First-principles data

We ran MS-B86bl on MgGeBi$_2$ (space group #123) (remark: doubtful) and found that its mean density of states in a window of roughly ±0.2 eV centred on E$_F$ is 0.493 states/eV per atom and its average Fermi velocity is 9.332 10⁵ m/s. When hexagonal Mg$_3$BN$_3$ is calculated with DFT (r2SCAN), the mean atomic volume is 12 Å^3/atom. In the lab, it shows a volume of 12.46 Å³/atom (diffraction). When AgCd (space group Pm-3m) (+0.75% biaxial strain in the (001) plane) is calculated with WC, the mean density of states in a window of roughly ±0.2 eV centred on E$_F$ is 0.254 states/eV per atom, the average Fermi velocity is 15.13 10⁵ m/s, the total energy per atom referenced to zero strain is 0.463 meV/atom and the half-trace of the in-plane stress tensor (compression negative) is 0.231 GPa. When BaVF$_6$ (space group #148) is calculated with GAM (remark: doubtful), the mean atomic volume is 15 Å^3/atom. We ran r2SCAN+rVV10 on VMo2TaTe8 (space group P3m1) (remark: doubtful: the average over energy may be far from the value at the Fermi level itself, and can even change the other way) and found that its mean density of states in a window of roughly ±0.4 eV centred on E$_F$ is 0.278 states/eV per atom. When YAg$_2$Al$_2$ (space group #139) is calculated with PET-MAD-S 1.6 (machine-learned potential), the mean atomic volume is 20 Å^3/atom. When Gd$_2$CN$_2$O$_2$ (space group #164) (+1.5% biaxial strain in the (0001) plane) is calculated with DD-RSH-CAM, the total magnetic moment per atom is 2.0 Bohr magnetons per atom. When V$_5$CuOs$_4$ (space group #123) is calculated with AM05, the mean density of states in a window of roughly ±0.2 eV centred on E$_F$ is 1.259 states/eV per atom. We ran GW (G0W0 from HSE06) on sulvanite (Cu$_3$VS$_4$) and found that its calculated lowest direct band-gap energy E$_{dir}$ is 2.598 eV. When Cu8Al (space group C2/m) is calculated with DFT (r2SCAN), the reflectivity at 589 nm is 76.65 %, the refractive index at 589 nm is 0.833, the Im(ñ) at 589 nm is 3.304, the refractive index at 193 nm is 1.197 and the Im(ñ) at 193 nm is 1.754. We ran hybrid DFT (HSE06) on Cu4ZrSnS6 (space group Cm) and found that its calculated electronic band gap is 1.1 eV. We ran HSE12s on Mg3S2Se (space group R3m) and found that its conduction-band effective mass is 0.25 mₑ. When Cr6CoRh (space group P-4m2) is calculated with optPBE-vdW (remark: doubtful), the mean density of states in a window of roughly ±0.4 eV centred on E$_F$ is 1.388 states/eV per atom, the electron spin polarization in an energy window around E$_F$ is -2.79 % and the maximum atom-resolved spin moment is 0.674 μB. We ran DFT (r2SCAN) on Ge$_2$Bi$_2$Te$_5$ (space group #8) and found that its mean atomic volume is 33 Å^3/atom. When Sr$_2$FeAsO$_6$ (space group #87) (spins alternating (101) planes) is calculated with evGW@r2SCAN, the calculated electronic band gap is 4.7 eV. We ran hybrid DFT (HSE06) on NaSr$_2$Pb$_2$B$_3$N$_6$ (space group #69) and found that its calculated lowest direct band-gap energy E$_{dir}$ is 1.727 eV and its m$_h$* (harmonic average over directions) is 0.511 mₑ. We ran DFT (r2SCAN) on Na$_4$SO$_5$ (space group #79) and found that its mean atomic volume is 12 Å^3/atom. We ran r2SCAN+rVV10 on MnGeTe3 (space group R-3) (spins alternating (10-10) planes) and found that its calculated electronic band gap is 0.0 eV. We ran hybrid DFT (HSE06) on HgCd4SSe4 (space group R3m) and found that its calculated electronic band gap is 1.0 eV. When ordered Sc$_{0.75}$In$_{0.25}$N (space group #221) (-1% biaxial strain in the (001) plane) is calculated with PET-OMat-S (machine-learned potential), the total energy per atom referenced to zero strain is 2.884 meV/atom and the half-trace of the in-plane stress tensor (compression negative) is -3.942 GPa. When Li$_5$RhO$_4$ (space group #12) is calculated with TPSS (remark: doubtful: it includes the strain energy of another functional's geometry), the ΔH$_f$ is -1.6 eV per atom. When ordered Hf$_{0.5}$Ti$_{0.5}$Se$_2$ (space group #12) is calculated with r2SCAN+rVV10 (remark: doubtful: the gap is so narrow that the bands may be crossed or inverted), the calculated electronic band gap is 0.1 eV. When Au$_4$AgCuAl$_2$ (space group #166) (+6.75% shear strain between [11-20] and [1-100]) is calculated with DFT (r2SCAN), the calculated electronic band gap is 0.0 eV. We ran PBEsol+D3(BJ) on RbMgAgTe$_2$ (space group #119) (remark: doubtful) and found that its m$_h$* (harmonic average over directions) is 0.837 mₑ.